Q: What does SevenNet-0 (machine-learned potential) give for CdZnO2 (P-4m2) (on the lattice of MgZnO2) (remark: without LO-TO splitting)?
A: The maximum zone-center phonon frequency (no LO-TO splitting) is 578 cm^-1.

Q: What does GGA-PBE give for orthorhombic Na2ZnSi2O6 (Fdd2) (uniaxial [010] strain of +0.75%)?
A: The volume per atom is 13.4 Å³/atom.
As measured, unstrained Na2ZnSi2O6 (Fdd2) has a volume of 12.87 Å³/atom (diffraction).

Q: What does GGA-PBE give for monoclinic NaSb (P21/c) (uniaxial [100] strain of -1.5%)?
A: The volume per atom is 30.2 Å³/atom.
In the lab, unstrained NaSb (P21/c) shows a volume of 29.80 Å³/atom (diffraction).

Q: What does GGA-PBE give for ZrNbSi2 (Pm)?
A: The calculated bandgap energy is 0.00 eV.